{"compound": "SrPtSn2", "space_group": "Cmcm, orthorhombic", "method": "DFT-r2SCAN", "ΔE_f [eV/atom]": -0.8}
{"compound": "NbV5", "space_group": "P-3m1, trigonal", "method": "DFT-r2SCAN", "lattice constant a [Å]": 4.307, "cell length c [Å]": 5.267, "crystallographic density D_x [g/cm^3]": 6.821, "average nearest-neighbour interatomic distance [Å]": 2.557}
{"compound": "InGaS3", "space_group": "P61, hexagonal", "system": "under uniaxial strain of -4.5% in the [0001] direction", "method": "DFT-PBEsol", "atomic volume [A^3/atom]": 23}
{"compound": "Ti4RuFe3", "space_group": "I4/mmm", "method": "DFT-r2SCAN", "atomic volume [A^3/atom]": 13}
{"compound": "Rb2KAu3Bi2", "space_group": "R-3m, rhombohedral", "method": "DFT-HSE06", "electron effective mass m* [m_0]": 0.38}
{"compound": "Ag2WBr6", "space_group": "R-3", "system": "+0.75% biaxial strain in the (0001) plane", "method": "r²SCAN+rVV10", "atomic volume [A^3/atom]": 27}
{"compound": "Cs4NiO4", "space_group": "C2/m, monoclinic", "method": "DFT-PBEsol", "ΔE_f [eV/atom]": -1.1}
{"compound": "Ti2Co5NiAl4", "space_group": "I4/mmm, tetragonal", "method": "DFT-r2SCAN", "C33 [GPa]": 280.1, "C44 [GPa]": 119.9, "ν_H": 0.326, "v_L (polycrystal) [km s⁻¹]": 6.738, "polycrystalline shear wave velocity [km s⁻¹]": 3.427, "θ_D from elastic constants [K]": 500.5}
{"compound": "NaTe", "space_group": "P63/mmc, hexagonal", "system": "at 0.5 gigapascals", "method": "DFT-PBEsol", "atomic volume [A^3/atom]": 31}
{"compound": "FeRuPt4Ni4", "space_group": "P4mm", "system": "+1.5% biaxial strain in the (110) plane, other dimensions held", "method": "DFT-PBEsol", "average nearest-neighbour interatomic distance [Å]": 2.592, "min. Ru–1NN distance [Å]": 2.696, "distance from ruthenium to the furthest atom in its first coordination sphere [Å]": 2.718}
{"compound": "TiW2Mo3Co7", "space_group": "R3m", "method": "PET-OMat-S (machine-learned potential)", "bulk modulus B_0 [GPa]": 219}
{"compound": "PbHfS3", "space_group": "R3m, rhombohedral", "method": "DFT-HSE06", "crystallographic density D_x [g/cm^3]": 6.343, "average nearest-neighbour interatomic distance [Å]": 2.521, "lattice constant a [Å]": 7.004, "cell length c [Å]": 8.908, "minimum distance from Pb to any other atom [Å]": 2.782, "observed": "PbHfS3 (orthorhombic, Pnma): density = 6.84 g/cm³ (X-ray density)"}
{"compound": "MgScZn", "space_group": "P4/nmm, tetragonal", "method": "DFT-PBEsol", "remark": "without LO-TO splitting", "highest phonon wavenumber at q = 0 (without LO–TO splitting) [cm-1]": 250}
{"compound": "WMoS4", "space_group": "P-6m2", "method": "RPA@r²SCAN", "remark": "doubtful: it includes the strain energy of another functional's geometry", "ΔE_f [eV/atom]": -1.0}
{"compound": "LaZn3Al", "space_group": "I4mm", "system": "-1.6% uniaxial strain along [110]", "method": "HLE17", "mean density of states in a window of roughly ±0.2 eV centred on E_F [states/eV per atom]": 0.645}
{"compound": "Sb7O5F11", "space_group": "C2, monoclinic", "system": "at 2.5 gigapascals", "method": "DFT-r2SCAN", "remark": "doubtful", "electron effective mass m* [m_0]": 1.64}
{"compound": "W3VMn8", "space_group": "P3m1, trigonal", "system": "(0001) biaxial strain, ε = +2.4%", "method": "TASK", "mean density of states in a window of roughly ±0.4 eV centred on E_F [states/eV per atom]": 1.265}
{"compound": "Hf2ZrTiO8", "space_group": "C2/m, monoclinic", "system": "(001) biaxial strain, ε = +1%", "method": "DFT-r2SCAN", "atomic volume [A^3/atom]": 12}
{"compound": "cubic perovskite PbSnO3", "space_group": "Pm-3m", "method": "DFT-PBEsol", "onset of the high-absorption region (α ≥ 10/μm) [eV]": 3.415, "optical reflectance for 589 nm light [%]": 21.35, "refractive index n (λ = 589 nm)": 2.718, "extinction coefficient k at 589 nm": 0.000, "refractive index n (λ = 193 nm)": 1.977, "extinction coefficient k at 193 nm": 1.857}
{"compound": "LaGaO3", "space_group": "Pm-3m, cubic", "method": "r²SCANh", "computed bandgap [eV]": 4.6, "observed": "LaGaO3 (Pnma): band gap = 4.4 eV"}
{"compound": "Ga6PAs5", "space_group": "Cm, monoclinic", "system": "(010) biaxial strain, ε = -2%", "method": "DFT-r2SCAN", "distance from phosphorus to the furthest atom in its first coordination sphere [Å]": 2.365, "relative change in the (010) interplanar spacing [%]": 1.142}
{"compound": "Ga2Al3N3P2", "space_group": "R3m, rhombohedral", "method": "SevenNet-0 (machine-learned potential)", "bulk modulus B_0 [GPa]": 85}
{"compound": "SrAu2In2", "space_group": "P4/nmm", "method": "DFT-PBEsol", "lowest optical phonon frequency at Γ (imaginary shown as negative) [cm-1]": -30.25}
{"compound": "Al2B2P3As", "space_group": "P3m1, trigonal", "method": "DFT (LDA)", "atomic volume [A^3/atom]": 16}